First-principles data

At the r2SCAN level, CdO (R3m) (-1% uniaxial strain along [0001]) shows a volume of 16.3 Å³/atom. Experimentally, unstrained CdO (Fm-3m) has a volume of 12.95 Å³/atom (diffraction).
At the PET-OMat-S (machine-learned potential) level, tetragonal Li6S2Se (I4/mmm) shows a volume of 16.3 Å³/atom.
According to HSE06+D3, trigonal CdSr2I6 (P-31m) has a volume of 44.2 Å³/atom.
According to HSE06, tetragonal InCuAg2 (P4/mmm) has a volume of 17.3 Å³/atom.
According to HSE06, Ca4TeSI2 (P2/m) has a volume of 30.3 Å³/atom.
At the r2SCAN level, tetragonal ordered AlP0.75As0.25 (P-4m2) (-0.8% [100] uniaxial strain) shows a volume of 21.0 Å³/atom.
At the vdW-DF3-opt2 level, rhombohedral NbRb3Se3Te (R3m) shows a volume of 36.1 Å³/atom.
At the PBEsol level, cubic K3SH (Pm-3m) shows a volume of 25.0 Å³/atom.
According to PET-OMat-S+D3(BJ) (machine-learned potential), AlSCl (R3m) has a volume of 23.2 Å³/atom.
According to r2SCAN, hexagonal Al3MnTiZr2 (P6mm) (remark: doubtful) has a volume of 17.7 Å³/atom.
According to r2SCAN+D3(BJ), beta-ZrBaF6 has a volume of 14.8 Å³/atom. When it is measured, the volume is 15.02 Å³/atom (293 K, diffraction).
According to AM05, Mg4SnZnO6 (P-3m1) has a volume of 10.6 Å³/atom.